Calculated properties

Task: estimate the GGA-PBE result for tetragonal Ge2 Sn1 Te3 (P4/mmm).
Answer: volume per atom 29 Å^3/atom

Q: What does GGA-PBE give for hexagonal Au2 In1 (P63/mmc)?
A: The volume per atom is 20 Å^3/atom.

Task: estimate the r²SCAN result for orthorhombic O2 Zr1 (Ccce) (constrained to the TiO2 lattice).
Answer: mean NN distance 1.988 Å and average Zr-site bond length (6 nearest neighbors) 2.114 Å

Q: What does optB86b-vdW give for HgZnSiSe2S2 (P-4)?
A: The harmonic average of the effective mass of holes over crystal directions is 0.583 m0.

Task: estimate the LDA result for orthorhombic Mo1 Si6 W2 (C222) ((010) in-plane biaxial strain of -2.4%).
Answer: strain energy per atom 26.92 meV per atom and mean in-plane normal stress in the tension-positive convention -14.02 GPa

Q: What does PET-OMat-S+D3(BJ) (machine-learned potential) give for Se1 Zn1 ((001) in-plane biaxial strain of +2%)?
A: The volume per atom is 23 Å^3/atom.
Experimentally, unstrained Se1 Zn1 (F-43m) has a volume of 22.76 Å³/atom (diffraction).

Task: estimate the PET-OMAD-S (machine-learned potential) result for cubic Ga2 Li1 Pd1 (Fm-3m).
Answer: volume per atom 14 Å^3/atom
In the lab, it shows a volume of 13.87 Å³/atom (diffraction).

Q: What does GGA-PBE give for NiFe (C2/m)?
A: The density of states within about 0.2 eV of the Fermi energy is 0.862 states/eV per atom, the mean Fermi velocity ⟨vF⟩ is 3.062 10⁵ m/s, the spin polarization P close to the Fermi level is -61.63 % and the largest local magnetic moment (spin contribution) is 2.638 μB.
When Fe0.5Ni0.5 (alloy, Fm-3m) is measured, the ordered moment is 2.54 μB (single crystal, for Fe, 300 K, disordered, neutron scattering).

Task: estimate the GGA-PBE result for orthorhombic C1 Ge1 Ta2 (Immm).
Answer: volume per atom 15 Å^3/atom

Task: estimate the GGA-PBEsol result for orthorhombic C1 Si5 (Amm2) (remark: doubtful: it includes the strain energy of another functional's geometry).
Answer: ΔHf 0.3 eV atom⁻¹

Task: estimate the r2SCAN+rVV10 result for monoclinic Hf1 S2 Se2 Sn1 (P2/m).
Answer: volume per atom 24 Å^3/atom

Q: What does MACE-MPA-0 (machine-learned potential) give for monoclinic O6 Sn5 Zn1 (Cm) (remark: without LO-TO splitting)?
A: The ω_max(Γ) is 516 1/cm.